| formula | symmetry | system | method | remark | calculated bandgap [eV] | expt. |
|---|---|---|---|---|---|---|
| Sc2FeVO6 | #146 | - | hybrid DFT (HSE06) | doubtful | 1.77 | - |
| bismuth sulfide | #159 | under biaxial strain of -0.8% in the (0001) plane | hybrid DFT (HSE06) | - | 1.73 | unstrained Bi2S3 (Pnma): band gap 1.3 eV (direct) |
| CdI2-type hafnium diselenide | - | - | ωB97X | - | 5.32 | band gap 1.24 eV (300 K, transmittance and thermoreflectance) |
| MnPd | #123 | under biaxial strain of +1% in the (001) plane | hybrid DFT (HSE06) | not the ground state | 0.00 | - |
| C6H14N2 | P21/c | - | r2SCAN+D3(BJ)-ATM | - | 4.90 | - |
| Nb2W2CN2 | Imm2 | on the lattice of Nb2Cr2CN2 | hybrid DFT (HSE06) | - | 0.00 | - |
| Nb3B4 | #71 | under biaxial strain of +2.4% in the (010) plane | vdW-DF | - | 0.00 | unstrained Nb3B4 (Immm): band gap 0 eV (metallic, no gap) |
| Ba3NiO4 | #167 | - | HSEsol | - | 3.36 | - |
| TiMn2Te6 | #12 | +3% shear, axes [010] and [001] | hybrid DFT (HSE06) | - | 0.00 | - |
| cobalt distannide | #140 | uniaxial [100] strain of +1% | PBEsol+DMFT | - | 0.00 | - |
| Be2Zn5S7 | #160 | - | r2SCAN-L | - | 2.75 | - |
| HgO | P63mc | - | CAM-B3LYP | doubtful | 1.37 | HgO (Pnma): band gap 2.21 eV (300 K) |
| MgZnSn2P4O16 | #12 | - | DFT-PBEsol | - | 2.79 | - |
| Ti2CrMo | #123 | - | DFT (r2SCAN) | - | 0.00 | - |
| SiH8 | I-4m2 | - | DD-RSH-CAM | - | 11.60 | - |
| Au2InSeS2 | #9 | - | hybrid DFT (HSE06) | - | 0.00 | - |
| SnGeSi6 | C2 | I-4 order | hybrid DFT (HSE06) | - | 1.03 | - |
| Mn3Pt5 | #10 | under biaxial strain of +1% in the (001) plane | HISS | - | 0.00 | - |
| Y3InS6 | #36 | uniaxial [100] strain of -0.75% | DFT (r2SCAN) | - | 2.40 | - |
| MnPt9Au2 | #123 | under biaxial strain of +1.5% in the (100) plane | DFT-PBEsol | - | 0.00 | - |
| In5BP6 | #12 | at 5 GPa | DFT (r2SCAN) | - | 0.00 | - |
| CaLa2ZrO6 | R3 | on the lattice of CaY2ZrO6 | hybrid DFT (HSE06) | - | 6.21 | - |
| Hf2VSe3Te3 | #156 | cell parameters taken from Hf2TaSe3Te3 | hybrid DFT (HSE06) | - | 0.00 | - |
| La2TiNiO6 | #148 | - | PBEsol+DMFT | - | 2.85 | - |
| rhombohedral sulfur | - | at 0.5 GPa | DD-r2SCANH | - | 3.82 | S (native sulfur, Fddd) at ambient pressure: band gap 2.6 eV (approximate) |
| Ca4HgSe5 | #166 | - | hybrid DFT (HSE06) | - | 2.20 | - |
| Li2HPS4 | #1 | - | r2SCANh | - | 3.58 | - |
| Ba2Cu3O5 | #71 | - | OFR2 | - | 0.00 | - |
| CaIn2Te4 | #97 | under biaxial strain of -4.5% in the (001) plane | hybrid DFT (HSE06) | - | 1.17 | - |
| A15 Nb3Sn | Pm-3n | +3% biaxial strain in the (001) plane, other dimensions held | DFT (r2SCAN) | - | 0.00 | unstrained Nb3Sn (A15, Pm-3n): band gap 0 eV (a metal, no gap) |
| ScTi5N6 | #12 | at 8 GPa | DFT-PBEsol | - | 0.00 | - |
| digallium pentatelluride | #87 | uniaxial [100] strain of +2% | DSH | - | 1.74 | Ga2Te5 (I4/m): smallest direct gap 1.36 eV (film, optical absorption corrected for scattering) |